Computed values

According to MACE-MPA-0 (machine-learned potential), tetragonal Ba2AsNbO6 (P4/mmm, No. 123) has a cell volume per atom of 15 Å³ per atom.
At the LDA level, orthorhombic ZrI5 (Cmcm, No. 63) shows a cell volume per atom of 36 Å³ per atom.
According to PET-OMat-S (machine-learned potential), tetragonal VFeNiSi (I-4m2, No. 119) (pressure: 4 GPa) has a cell volume per atom of 11 Å³ per atom.
At the PBEsol level, hexagonal close-packed elemental tantalum shows a cell volume per atom of 18 Å³ per atom. In experiments on Ta (P-421m), the volume is 18.41 Å³/atom (diffraction).
At the PBE level, cubic ZnTiPt2 (Fm-3m, No. 225) shows a cell volume per atom of 15 Å³ per atom.
At the rVV10 level, Au2Bi (Fd-3m) shows a cell volume per atom of 23 Å³ per atom. In experiments on Au2Bi (Fd-3m), the volume is 20.87 Å³/atom (diffraction).
At the SevenNet-l3i5 (machine-learned potential) level, ZrTiC2 (P4/mmm) shows a cell volume per atom of 12 Å³ per atom.
According to PBEsol, gallium mononitride has a cell volume per atom of 11 Å³ per atom. As measured, it has a volume of 11.52 Å³/atom (diffraction).
According to PBEsol, orthorhombic AlAg2Ni (Pmm2, No. 25) (pressure: 12 GPa) has a cell volume per atom of 13 Å³ per atom.
At the r2SCAN level, trigonal CdZn2Se3 (P3m1, No. 156) (P3m1 ordering, 33% unlike pairs) shows a cell volume per atom of 25 Å³ per atom.
At the LDA level, tetragonal trizinc diphosphide shows a cell volume per atom of 17 Å³ per atom. As measured, it has a volume of 18.59 Å³/atom (diffraction).
At the PBE level, orthorhombic lithium indate (Cmmm, No. 65) shows a cell volume per atom of 14 Å³ per atom.
According to WC, anatase hafnium(IV) oxide (pressure: 9 GPa) has a cell volume per atom of 13 Å³ per atom. Experimentally, HfO2 (P21/c) at ambient pressure has a volume of 11.53 Å³/atom (diffraction).
According to PBE, InGaAlN3 (Imm2) has a cell volume per atom of 13 Å³ per atom.
According to MACE-MPA-0+D3(BJ) (machine-learned potential), triclinic sodium manganese(III) oxide (P-1, No. 2) (biaxially strained by -1% in the (001) plane) has a cell volume per atom of 11 Å³ per atom. Measurements on unstrained NaMnO2 (C2/m) find a volume of 10.70 Å³/atom (diffraction).
According to RPBE, hexagonal Al2Nb (P6/mmm, No. 191) has a cell volume per atom of 17 Å³ per atom.